[BLYP] WCuAl (Fmmm, orthorhombic): density of states within about 0.2 eV of the Fermi energy = 0.474 states/eV per atom
[DFT (r2SCAN)] KSbTe2 (R-3m, rhombohedral) (remark: doubtful): hole effective mass m_h* harmonically averaged over directions = 1.005 mₑ
[DFT-PBEsol] MnRhF6 (R-3) (remark: not the ground state): density of states within about 0.2 eV of the Fermi energy = 0.634 states/eV per atom, spin polarization P close to the Fermi level = 100 %, VRH shear modulus G = 12.33 GPa, E_VRH = 33.18 GPa, elastic tensor component C11 = 49.22 GPa, elastic tensor component C12 = 13.12 GPa
[r²SCAN+D3(BJ)-ATM] Zn3InAlS6 (R3m): formation enthalpy = -0.95 eV/atom
[DFT (LDA)] CsLaTi2O6 (C2/m, monoclinic): formation enthalpy = -3.22 eV/atom
[GW (G₀W₀@HSE06)] yavapaiite-type BaHfP2O8: computed E_g (direct) = 8.219 eV
[DFT-PBEsol] Ti3Zn (Pm-3n, cubic): atomic volume = 15.5 Å3/atom
[DFT-PBEsol] Sb2O5 (Fdd2), -1% biaxial strain in the (001) plane: lowest zone-center optical phonon frequency (negative if imaginary) = 85.82 1/cm, one-third of the trace of the high-frequency dielectric tensor = 4.496, n_∞ (orientational average) = 2.120 [measured: unstrained Sb2O5 (phase not stated): refractive index = 2 (mean index)]
[PET-OMAD-S (machine-learned potential)] In2Al4P3As3 (P3m1, trigonal), -2% biaxial strain in the (0001) plane: atomic volume = 22.6 Å3/atom
[r²SCAN+rVV10+SOC] ordered Ga0.5Al0.5N (R3m, rhombohedral): atomic volume = 10.8 Å3/atom
[MACE-MPA-0 (machine-learned potential)] Al3BP4 (R3m, rhombohedral): formation enthalpy = -0.36 eV/atom
[DFT (LDA)] davemaoite (CaSiO3) (Pm-3m, cubic), +2% uniaxial strain along [001]: computed E_g (direct) = 5.282 eV
[mBJ] CaMg2S3 (P-3m1, trigonal): computed E_gap = 3.75 eV
[EAM (force field)] Mo2Co3Ag (P-6m2, hexagonal): bulk modulus K = 126 GPa
[DFT-PBEsol] Hf3Ag2AuZn6 (Immm, orthorhombic): density = 11.61 g/cm3, nearest-neighbor distance averaged over all atoms = 2.734 Å, a-axis lattice constant = 4.484 Å, b-axis lattice constant = 6.355 Å, lattice constant c = 13.46 Å, average bond length from Ag to its 8 closest atoms = 2.756 Å
[MACE-MPA-0 (machine-learned potential)] ordered Cd0.75Hg0.25S0.5Te0.5 (P3m1, trigonal): bulk modulus K = 39 GPa
[DFT (LDA)] LaAl (P63/mmc, hexagonal) (remark: doubtful): density of states within about 0.2 eV of the Fermi energy = 0.893 states/eV per atom
[MS0] InN (F-43m), -2.4% uniaxial strain along [111]: strain energy = 6.068 meV per atom, stress along the uniaxial loading direction (positive for tension) = -4.819 GPa
[DFT-PBEsol] Rb2KIrCl6 (I4/m, tetragonal): formation enthalpy = -1.45 eV/atom
[MACE-MPA-0 (machine-learned potential)] MoAu5 (Cmmm, orthorhombic) (remark: not the ground state; without LO-TO splitting): ω_max(Γ) = 143 1/cm
[DFT (r2SCAN)] HfNi2Si2 (I4/mmm, tetragonal): density of states within about 0.2 eV of the Fermi energy = 0.496 states/eV per atom, direction-averaged Drude plasma frequency = 5.494 eV, intraband plasma frequency ω_p (E ∥ ab) = 4.774 eV, c-axis Drude plasma frequency = 6.706 eV, orientation-averaged ρλ product = 9.701 10⁻¹⁶ Ω m², basal-plane ρλ = 11.85 10⁻¹⁶ Ω m²
[PET-OMat-S (machine-learned potential)] CsN3 (R-3m, rhombohedral): formation enthalpy = -0.25 eV/atom [measured: CsN3 (I4/mcm): formation enthalpy = -9.915 kJ/mol, or -0.02569 eV/atom (thermochemical measurement)]
[DFT (LDA)] ordered Cd0.25Hg0.5Zn0.25Te (P3m1, trigonal) (remark: without LO-TO splitting): ω_max(Γ) = 184 1/cm
[rVV10] GeBi2S4 (R-3m, rhombohedral): formation enthalpy = -0.46 eV/atom